{"formula": "Au3Sn", "sg": "Pmmn", "xc": "MACE-MPA-0 (machine-learned potential)", "volume [Å³ per atom]": 20}
{"formula": "AuSn2Sb3", "sg": "Cc", "xc": "r2SCAN", "energy of formation [eV per atom]": 0.0}
{"formula": "InNiF₃", "sg": "Pm-3m, no. 221", "xc": "PET-OMat-S (machine-learned potential)", "elastic Debye temperature [K]": 346.1}
{"formula": "Rh8Au", "sg": "I4/mmm", "xc": "SevenNet-l3i5 (machine-learned potential)", "shear modulus (Hill average) [GPa]": 81.30, "Young's modulus (Hill average) [GPa]": 219.5, "elastic constant C11 [GPa]": 363.5, "elastic constant C12 [GPa]": 149.9, "elastic constant C13 [GPa]": 213.8, "elastic constant C33 [GPa]": 314.2}
{"formula": "D03 triiron silicide", "case": "uniaxial strain ε = -2.4% along [001]", "observed": "unstrained Fe3Si (DO3 ordered, Fm-3m): ordered moment = 1.35 μB (for Fe, polarized neutron diffraction)", "xc": "r²SCAN+SOC", "density of states within about 0.2 eV of the Fermi level [states/eV per atom]": 0.702, "largest spin moment on one atom [μB]": 2.570, "largest orbital moment on one atom, in size [μB]": 0.040}
{"formula": "CsYHgSe3", "sg": "Cmcm", "case": "-0.75% uniaxial strain along [010]", "xc": "HSE06", "longest distance from Cs to its first shell of neighbours [Å]": 4.280, "mean transverse strain [%]": 0.104}
{"formula": "Sc₂FeVO₆", "sg": "R3, no. 146", "case": "-0.8% (0001) biaxial strain", "xc": "r2SCAN", "remark": "doubtful: the run may have ended in a false, metastable or unconverged electronic or spin state", "lattice constant c [Å]": 13.99, "density [g/cm³]": 4.532, "mean distance to the nearest neighbour [Å]": 1.978, "shortest distance from O to its first shell of neighbours [Å]": 1.953, "longest distance from O to its first shell of neighbours [Å]": 2.180, "strain normal to the (0001) plane [%]": 0.277}
{"formula": "K6AsBi", "sg": "P-6m2", "case": "+1% biaxial strain in the (10-10) plane, other dimensions held", "xc": "SevenNet-l3i5 (machine-learned potential)", "energy relative to the unstrained cell [meV/atom]": 0.661, "mean in-plane stress, positive in tension [GPa]": 0.244}
{"formula": "HfTa₂VC₃", "sg": "R3m, no. 160", "case": "-2% (0001) biaxial strain", "xc": "PBEsol", "density of states within about 0.2 eV of the Fermi level [states/eV per atom]": 0.684, "energy relative to the unstrained cell [meV/atom]": 13.75, "mean in-plane stress, positive in tension [GPa]": -9.860}
{"formula": "MoNi7", "sg": "P-6m2", "xc": "HSE06", "remark": "without LO-TO splitting", "top optical phonon [cm⁻¹]": 292}
{"formula": "Sr₂BiAsO₂Te₃", "sg": "Cm, no. 8", "case": "with the lattice vectors of Sr₂BiSbO₂Te₃", "xc": "HSE06", "calculated band gap [eV]": 1.2}
{"formula": "PbTeWO₆", "sg": "P3, no. 143", "xc": "MS2", "hole mass (harmonic mean over directions) [m_e]": 1.571}